First-principles data

According to r2SCAN, CoNi4 (I4/m) (+4.5% shear strain between [110] and [001]) has a N(E) within ~0.2 eV of EF of 1.141 states/eV per atom, a spin polarization near the Fermi level of -75.54 %, a maximum spin magnetic moment on a single atom of 2.007 μ_B, a strain-induced change in total energy of 9.796 meV per atom and a shear component of the stress tensor of 6.674 GPa.
At the r2SCAN level, Nb2PbS6 (P-31m, trigonal) (on the lattice of PbRu2S6) shows a N(E) within ~0.2 eV of EF of 0.517 states/eV per atom.
According to optPBE-vdW, NiRu3W2 (Cm, monoclinic) (+2.4% biaxial strain in the (100) plane) has a N(E) within ~0.2 eV of EF of 1.141 states/eV per atom, a strain-induced change in total energy of 19.93 meV per atom and an average in-plane stress (σxx + σyy)/2 (tensile > 0) of 9.254 GPa.
At the r2SCAN level, GdC2 (C2/m) shows a N(E) within ~0.2 eV of EF of 0.088 states/eV per atom, a spin polarization near the Fermi level of 25.81 %, a shear modulus (VRH average) of 50.46 GPa, a Young's modulus (Voigt–Reuss–Hill average) of 131.7 GPa, a maximum spin magnetic moment on a single atom of 6.960 μ_B and a ν (Hill average) of 0.305.
According to OFR2, As2In5N3 (I4/mmm, tetragonal) (at 3 GPa) has a N(E) within ~0.2 eV of EF of 0.411 states/eV per atom.
At the rSCAN level, SeSiTa2Te (P3m1, trigonal) shows a N(E) within ~0.2 eV of EF of 0.254 states/eV per atom.
At the WC level, LaPd6Sb (P4/mmm, tetragonal) shows a N(E) within ~0.2 eV of EF of 0.321 states/eV per atom.
At the SOGGA11 level, BaPb2Zn (I4/mmm, tetragonal) (+0.5% uniaxial strain along [110]) shows a N(E) within ~0.2 eV of EF of 0.490 states/eV per atom, a strain-induced change in total energy of -0.015 meV per atom and a uniaxial stress (+ tensile, − compressive) of 0.182 GPa.
According to r2SCAN, CrP4V3 (Pm, monoclinic) has a N(E) within ~0.2 eV of EF of 0.514 states/eV per atom.
At the LDA level, HfZrS3Te (P3m1) shows a N(E) within ~0.2 eV of EF of 0.237 states/eV per atom.
According to r2SCAN, CrMo5 (C2/m, monoclinic) (-1% uniaxial strain along [010]) has a N(E) within ~0.2 eV of EF of 0.579 states/eV per atom, a strain-induced change in total energy of 1.991 meV per atom and a uniaxial stress (+ tensile, − compressive) of -4.156 GPa.
At the vdW-DF-cx level, Au2CuPd4Pt (I4/mmm, tetragonal) shows a N(E) within ~0.2 eV of EF of 0.980 states/eV per atom.
According to r2SCAN, MnIrCoSn (F-43m) (+2% uniaxial strain along [110], other dimensions held) has a N(E) within ~0.2 eV of EF of 0.287 states/eV per atom, a mean magnitude of the group velocity on the Fermi surface of 6.323 10⁵ m/s, a spin polarization near the Fermi level of 53.17 % and a maximum spin magnetic moment on a single atom of 3.679 μ_B.
At the HSE06 level, Mg2NY6 (Fm-3m, cubic) shows a N(E) within ~0.2 eV of EF of 0.542 states/eV per atom, a shear modulus (VRH average) of 39.62 GPa, a Young's modulus (Voigt–Reuss–Hill average) of 95.13 GPa, an elastic stiffness c11 of 89.89 GPa, an elastic stiffness c12 of 34.45 GPa and an elastic stiffness c44 of 50.34 GPa.
At the OFR2 level, YSn2N3 (I4/mmm) shows a N(E) within ~0.2 eV of EF of 0.288 states/eV per atom.
At the r2SCAN+rVV10 level, CoIr3 (Pm-3m, cubic) (+1.2% biaxial strain in the (001) plane) shows a N(E) within ~0.2 eV of EF of 1.397 states/eV per atom, a mean magnitude of the group velocity on the Fermi surface of 4.050 10⁵ m/s, a strain-induced change in total energy of 6.919 meV per atom and an average in-plane stress (σxx + σyy)/2 (tensile > 0) of 6.883 GPa.
At the SCAN+rVV10 level, AgV8 (I4/mmm, tetragonal) shows a N(E) within ~0.2 eV of EF of 1.034 states/eV per atom.
According to r2SCAN+SOC, gupeiite (Fe3Si) has a N(E) within ~0.2 eV of EF of 0.732 states/eV per atom, a maximum spin magnetic moment on a single atom of 2.605 μ_B and a maximum magnitude of the site-projected orbital moment of 0.049 μ_B. When it is measured, the ordered moment is 1.2 μB (for Fe).
According to PBEsol, Pu4As3P (Pm-3m) (+1.5% biaxial strain in the (001) plane, other dimensions held) has a N(E) within ~0.2 eV of EF of 3.663 states/eV per atom, a spin polarization near the Fermi level of 98.16 %, a maximum spin magnetic moment on a single atom of 4.653 μ_B, a strain-induced change in total energy of 8.094 meV per atom and an average in-plane stress (σxx + σyy)/2 (tensile > 0) of 3.360 GPa.
According to r2SCAN, In2B2As3Sb (Fmm2) (at 1 GPa) has a N(E) within ~0.2 eV of EF of 0.041 states/eV per atom.
At the HSE12 level, Al2CoPd6 (Fmmm, orthorhombic) (remark: not the ground state) shows a N(E) within ~0.2 eV of EF of 0.209 states/eV per atom, a spin polarization near the Fermi level of 9.65 % and a maximum spin magnetic moment on a single atom of 2.583 μ_B.
According to r2SCAN+D3(BJ), BaCu2MgP2 (P-3m1, trigonal) has a N(E) within ~0.2 eV of EF of 0.076 states/eV per atom.
According to LAK, Ni2Sb2Zr (I4/mmm, tetragonal) has a N(E) within ~0.2 eV of EF of 0.525 states/eV per atom.
At the r2SCAN+D3(BJ)-ATM level, La4Tl2O (I4/mmm) shows a N(E) within ~0.2 eV of EF of 0.577 states/eV per atom.
According to vdW-DF-C09, Al2CdNi3 (P4/mmm, tetragonal) has a N(E) within ~0.2 eV of EF of 0.476 states/eV per atom.
According to vdW-DF-cx, BCo6Pb2 (P-62m, hexagonal) has a N(E) within ~0.2 eV of EF of 1.481 states/eV per atom, a spin polarization near the Fermi level of -73.12 % and a maximum spin magnetic moment on a single atom of 1.169 μ_B.
According to MS-B86bl, Lu4ScTl5 (P4/mmm, tetragonal) has a N(E) within ~0.2 eV of EF of 0.793 states/eV per atom.
According to LDA, InSeTl (C2/m, monoclinic) has a N(E) within ~0.2 eV of EF of 0.231 states/eV per atom.
At the r2SCAN level, AlB4Cr2V (Pmmm, orthorhombic) shows a N(E) within ~0.2 eV of EF of 0.349 states/eV per atom, a shear modulus (VRH average) of 215.3 GPa, a Young's modulus (Voigt–Reuss–Hill average) of 506.5 GPa, a ν (Hill average) of 0.176, a speed of sound (longitudinal, polycrystalline) of 10.10 km s⁻¹ and a polycrystalline transverse sound velocity of 6.334 km s⁻¹.
At the LDA level, VPt2Se3Te3 (P3m1) shows a N(E) within ~0.2 eV of EF of 0.454 states/eV per atom, a spin polarization near the Fermi level of 64.53 % and a maximum spin magnetic moment on a single atom of 1.546 μ_B.
At the PBEsol level, CuDy2Ga (P4/mmm, tetragonal) (-2.25% uniaxial strain along [001], other dimensions held) (remark: not the ground state) shows a N(E) within ~0.2 eV of EF of 4.767 states/eV per atom, a mean magnitude of the group velocity on the Fermi surface of 0.591 10⁵ m/s, a spin polarization near the Fermi level of -84.90 %, a maximum spin magnetic moment on a single atom of 4.682 μ_B, a strain-induced change in total energy of 2.862 meV per atom and a uniaxial stress (+ tensile, − compressive) of -2.025 GPa.
At the PBEsol level, ZrTiCoSi2 (I-4m2) shows a N(E) within ~0.2 eV of EF of 0.967 states/eV per atom, a spin polarization near the Fermi level of 30.57 %, a shear modulus (VRH average) of 51.47 GPa, a Young's modulus (Voigt–Reuss–Hill average) of 139.2 GPa, an elastic stiffness c11 of 206.6 GPa and an elastic stiffness c12 of 129.6 GPa.